Within hybrid DFT (HSE06), KNaAu2S4 (C2/m, no. 12) is found to have a volume of 26 Å³ per atom.
Within r²SCAN+U, Li10Fe9O19 (C2/m) is found to have a volume of 9 Å³ per atom.
bismuth monoselenide (Fm-3m, no. 225) was studied in r²SCAN+rVV10, where its volume equals 28 Å³ per atom. Experimentally, it has a volume of 26.87 Å³/atom (diffraction).
Fe2Zn (Fd-3m) was studied in DFT (PBE), where its volume equals 13 Å³ per atom.
Tl2Cu2MgO4 (I4/mmm, no. 139) was studied in r²SCAN+rVV10, where its volume equals 16 Å³ per atom.
CsNa4Hg (I4/mcm, no. 140) was studied in DFT (r2SCAN), where its volume equals 47 Å³ per atom.
Within r²SCAN+U, CsKMnAl4O9 (Cmcm) is found to have a volume of 12 Å³ per atom.
Zr3Rh (I-42m, no. 121) was studied in DFT (r2SCAN), where its volume equals 21 Å³ per atom.